Simulation summary

Within r²SCAN, trigonal PbAlIO₆ in #149 is found to have a volume of 13.5 Å³ per atom. Bi3O2SBr3 in P4mm was studied in r2SCAN+rVV10, where its volume equals 24.2 Å³ per atom. hexagonal Ba₂PdBiS in #194 was studied in r2SCAN, from the Fermi surface, where its mean plasma frequency equals 3.08 eV. 1T-tantalum(IV) sulfide was studied in r2SCAN, from the Fermi surface, where its mean plasma frequency equals 4.89 eV. When TaS2 (P63/mmc) is measured, the plasma energy is 2.98 eV (roughly, in the basal plane, from the integrated optical conductivity, on a single crystal). trigonal YAl₆SiP₈ in #156 was studied in a learned potential, at 300 K with vibrations, on a structure that the potential relaxed and DFT didn't, where its volume at 300 K with vibrations by a learned potential equals 20.47 Å³ per atom. Within r2SCAN with independent particles and HSE06's gap, at 589 nm, SnF3 in Fm-3m is found to have a birefringence at 589 nm, if that lies below the direct gap of 0.000 and a refractive index at 589 nm, if that lies below the direct gap of 1.58. hexagonal NaNbB₄ in #191 was studied in r²SCAN, where its net magnetic moment equals 0.00 μB per atom. rhombohedral Na₈S₃ in #166 was studied in GGA-PBEsol, where its net magnetic moment equals 0.00 μB per atom.